Computed values

Q: What does LAK give for the (010) surface of lead hafnate (PbHfO3) (space group No. 11) (10.3 Å thick)?
A: The ionization potential (IP) is 5.31 eV.

Task: estimate the rev-vdW-DF2 result for magnesium substituting for tin (site 1 of 2) in tin disulfide (SnS2) (space group No. 166) (1 out of 12).
Answer: calculated widest DOS gap near the Fermi level EF 1.073 eV and calculated occupied-unoccupied gap 0.000 eV
In experiments on SnS2 (P-3m1), the band gap is 2.1 eV (n-type).

Task: estimate the r2SCAN+rVV10 result for oxygen substituting for chlorine in Rb2AgCoCl6 (space group No. 225) (1 out of 24) (remark: doubtful: the run may have ended in a false, metastable or unconverged electronic or spin state).
Answer: ΔE_sub 1.00 eV

Q: What does r2SCAN+D4 give for a (101)-oriented Rb2TeCl2Br4 surface (space group No. 87) (18.3 Å thick) (remark: doubtful: the cells may differ in a second way, such as a distortion that only some of them made, so their differences needn't come from the stated change)?
A: The γ_surf is 0.10 J/m^2.

Q: What does PBEsol give for Cd substituting for Ca (4-fold site) in Ca3SnF2 (space group Cmcm) (1 in 12)?
A: The ΔE_sub is 2.44 eV.

Q: What does HSEsol give for Mn4OsSi (space group P2/m)?
A: The net magnetic moment μ is 2.46 Bohr magnetons per atom.

Q: What does r2SCAN+D3(BJ) give for zinc sulfide (ZnS) (space group No. 21)?
A: The calculated energy gap is 2.24 eV.
Experimentally, ZnS (β, F-43m) has a band gap of 3.6 eV (0 K).

Task: estimate the HSE06 result for zirconium substituting for copper (site 1 of 2) in enargite-type copper selenophosphate (1 out of 12) (remark: doubtful).
Answer: calculated widest DOS gap near the Fermi level EF 0.491 eV
Experiment gives undoped Cu3PSe4 (Pmn21) a band gap of 1.35 eV (optical band gap).

Q: What does r2SCAN give for SrMgZn2Ge2 (space group No. 164)?
A: The unit-cell edge length a is 4.272 angstrom, the c-axis lattice parameter is 7.894 angstrom, the mass density is 5.164 g/cm^3, the mean nearest-neighbour (NN) spacing is 2.682 angstrom and the smallest interatomic separation is 2.491 angstrom.

Task: estimate the LDA result for tin substituting for gallium (site 4 of 4) in Ga4Al2BP7 (space group No. 160) (1 out of 16) (remark: doubtful: it includes the strain energy of another functional's geometry).
Answer: ΔE_sub 1.53 eV

Task: estimate the MACE-MPA-0 (machine-learned potential) result for YInSe2 (space group R3m) (remark: without LO-TO splitting).
Answer: top zone-centre optical mode 196 cm⁻¹

Q: What does r2SCAN give for neutral interstitial hydrogen in Ti5Ir3 (space group No. 193) (calculated in a cell of 32 atoms)?
A: The D(E) averaged from about 0.4 eV below to about 0.4 eV above EF is 0.965 states/eV per atom.

Q: What does HSEsol give for a (110)-oriented Hf5MnRh4 surface (space group No. 123) (9.0 Å thick)?
A: The calculated energy gap is 0.00 eV.

Q: What does vdW-DF3-opt1 give for a (10-10)-oriented Y3CuAl5 surface (space group No. 189) (6.0 Å thick)?
A: The D(E) averaged from about 0.2 eV below to about 0.2 eV above EF is 0.848 states/eV per atom.

Task: estimate the mTASK result for Si substituting for As in In3Ga2P4As (space group I-4m2) (1 in 5) (remark: doubtful).
Answer: net spin magnetisation per cell 0.500 μ_B and max. atomic spin moment ms 0.071 μ_B

Q: What does optB88-vdW give for phosphorus substituting for tellurium in LaYBiTe (space group No. 160) (1 out of 7)?
A: The D(E) averaged from about 0.4 eV below to about 0.4 eV above EF is 0.461 states/eV per atom.

Task: estimate the rVV10 result for a sheet of InGaSe2 (space group No. 51) (layer number N = 1).
Answer: cleavage energy 0.31 J/m^2

Q: What does TASK give for a (11-20)-oriented RbIrTe2 surface (space group No. 166) (10.3 Å thick)?
A: The ionization potential (IP) is 2.95 eV.

Task: estimate the r2SCAN+D3(BJ) result for phosphorus substituting for selenium (site 6 of 6) in TiSnTaSe6 (space group No. 156) (1 out of 24).
Answer: unit-cell edge length a 3.626 angstrom, c-axis lattice parameter 18.43 angstrom, average distance from the dopant site to its 3 nearest neighbors 2.449 angstrom and ΔV/V (per-atom volumes) -0.337 %

Q: What does PBEsol give for Zr6MnZn5 (space group No. 71)?
A: The D(E) averaged from about 0.4 eV below to about 0.4 eV above EF is 0.565 states/eV per atom.

Q: What does WC give for Y3Ru2Zn (space group No. 123)?
A: The D(E) averaged from about 0.2 eV below to about 0.2 eV above EF is 0.648 states/eV per atom.

Task: estimate the MS2 result for silicon substituting for carbon in zeta-Fe2N-type ditungsten carbide (1 out of 8) (remark: doubtful: it includes the strain energy of another functional's geometry).
Answer: ΔE_sub 3.66 eV

Task: estimate the r2SCAN+SOC result for LaRuIn4 (space group Pmma).
Answer: D(E) averaged from about 0.4 eV below to about 0.4 eV above EF 0.436 states/eV per atom

Q: What does LDA give for Sn2GeSi2 (space group No. 12)?
A: The D(E) averaged from about 0.2 eV below to about 0.2 eV above EF is 0.044 states/eV per atom.